DFT-PBE run on hcp Au (P63/mmc), (0001) surface, 7.3 Å film (remark: doubtful: it includes the strain energy of another functional's geometry) finished: surface energy σ = 0.62 J/m2; vs expt.: Au (fcc, Fm-3m): mean surface energy 1.4 J/m²
PBE0 run on Sc5In2N7 (C2/m), neutral V_Sc defect (site 2 of 3), 42-atom cell finished: calculated maximum bandgap in the neighbourhood of the Fermi energy = 2.005 eV, calculated HOMO-LUMO energy gap ΔEHL = 0.000 eV, largest atomic spin magnetic moment = 0.266 μB
PBEsol+D3(BJ) run on GaBNP (P-6m2) finished: calculated maximum bandgap in the neighbourhood of the Fermi energy = 0.229 eV, calculated HOMO-LUMO energy gap ΔEHL = 0.229 eV
HSE03 run on AlBN2, (11-20)-oriented slab, about 7 Å thick ({110} on the underlying cubic axes), with As for the outermost Al finished: calculated Eg (direct) = 3.089 eV
DFT-PBE run on ordered Sn0.5Ge1.5SiN4 (C2), neutral Ge_Si defect, 28-atom cell, from the pure elements (remark: doubtful: it includes the strain energy of another functional's geometry) finished: E_f = 2.81 eV
SevenNet-0 (machine-learned potential) run on ordered LiTa0.5Nb0.5O3 (C2) finished: mean atomic volume = 12.5 Å^3/atom
DFT-PBEsol run on TiNbO4 (I-4m2), (100) face, 7.8 Å film finished: surface energy σ = 0.66 J/m2
MACE-MPA-0 (machine-learned potential) run on NaMgF3 (Pnma), (001) face, 5.4 Å film finished: surface energy σ = 0.62 J/m2
r²SCAN+rVV10 run on LaPtGe (I41md), (110) face, 6.1 Å film finished: work function φ = 3.63 eV
DFT-PBE run on diamond cubic Si (Fd-3m), (110) surface, 9.6 Å film, hydrogen-capped finished: calculated band gap Eg = 1.08 eV; vs expt.: bulk Si (diamond structure, Fd-3m): band gap 1.12 eV
HSE06@PBE run on ordered GaSe0.5S0.5, two-dimensional crystal finished: calculated maximum bandgap in the neighbourhood of the Fermi energy = 2.888 eV, calculated HOMO-LUMO energy gap ΔEHL = 2.888 eV
hybrid DFT (HSE06) run on A-type Gd2O3 finished: calculated maximum bandgap in the neighbourhood of the Fermi energy = 5.613 eV, calculated HOMO-LUMO energy gap ΔEHL = 5.613 eV, largest atomic spin magnetic moment = 6.842 μB; vs expt.: Gd2O3 (Ia-3): band gap 5.2 eV
optB88-vdW run on NiSi (Pmmn), (100) face, 8.8 Å film finished: calculated band gap Eg = 0.00 eV; vs expt.: bulk NiSi (Pnma): band gap 0 eV (a metal, no gap)
DFT-PBE run on Ti2NbC3 (Immm) finished: DOS near EF (about ±0.4 eV) = 0.270 states/eV per atom
WC run on ordered RuGe0.5Si0.5 (P4/mmm), (110) face, 6.3 Å film (remark: doubtful: it includes the strain energy of another functional's geometry) finished: surface energy σ = 1.70 J/m2
optB88-vdW run on orthorhombic GeS finished: calculated band gap Eg = 1.15 eV; vs expt.: band gap 1.65 eV (orthorhombic, direct)
SevenNet-l3i5 (machine-learned potential) run on IrCo4 (C2/m) (remark: without LO-TO splitting) finished: maximum zone-center phonon frequency (no LO-TO splitting) = 309 cm^-1
DFT (LDA) run on ordered In0.5Ga0.5Sb (P3m1), (11-20) face, 9.1 Å film (remark: doubtful: it includes the strain energy of another functional's geometry) finished: surface energy σ = 0.47 J/m2
r²SCAN+rVV10 run on ordered Ta0.5Nb0.5Mo2P3 (Cm), Sb_P defect (site 2 of 3), 1 in 12 finished: DOS near EF (about ±0.4 eV) = 0.422 states/eV per atom
MACE-MPA-0 (machine-learned potential) run on HgCd2S2Se (P3m1), (11-20) face, 4.3 Å film finished: surface energy σ = 0.18 J/m2
PET-MAD-S 1.6 (machine-learned potential) run on Zr2CSn MAX phase, (11-20) face, 5.1 Å film finished: surface energy σ = 2.04 J/m2
DFT-PBE run on GeSb4Te4 (P-3m1) finished: calculated HOMO-LUMO energy gap ΔEHL = 0.047 eV
HSE06@PBE run on ordered Sn0.5Ge0.5O2 (I41md), (110) face, 7.0 Å film finished: calculated band gap Eg = 3.12 eV
DFT-PBEsol run on Ag4AuCuSn6 (R-3) finished: calculated band gap Eg = 0.00 eV
PET-MAD-S 1.6 (machine-learned potential) run on YNbSi4 (C2), Ta_Nb defect, 1 in 5 finished: energy of substitution = 0.33 eV
MACE-MPA-0 (machine-learned potential) run on Sr2CuO4 (I4/mmm) finished: formation energy from the elements = -1.95 eV/atom
DFT-PBE run on ordered Hf0.25Zr0.25Ti0.5Si2 (Amm2), neutral V_Si defect (site 4 of 6), 36-atom cell finished: DOS near EF (about ±0.4 eV) = 0.288 states/eV per atom
DFT-PBEsol run on sulvanite Cu3NbSe4 (P-43m), Mo_Nb defect, 1 in 4 finished: energy of substitution = 2.03 eV
hybrid DFT (HSE06) run on ordered Sn0.5Ge0.5Te0.25Se1.75, two-dimensional crystal (remark: doubtful) finished: ionization potential = 6.11 eV
DFT (r2SCAN) run on As2PN5 (Cm) finished: length of lattice vector a = 14.26 Å, cell length b = 2.751 Å, c lattice constant = 4.565 Å, lattice angle β of the conventional cell = 108.4 °
HSE06@PBE run on ordered BiSbS0.5Te0.5Se2 (Pm), two-dimensional crystal, 2 layers (remark: doubtful) finished: electron affinity = 5.15 eV
MACE-MPA-0 (machine-learned potential) run on TiO2(B) (C2/m), (001) face, 6.3 Å film finished: surface energy σ = 0.34 J/m2; vs expt.: TiO2 (rutile, P42/mnm): mean surface energy 2.2 J/m² (anhydrous surface)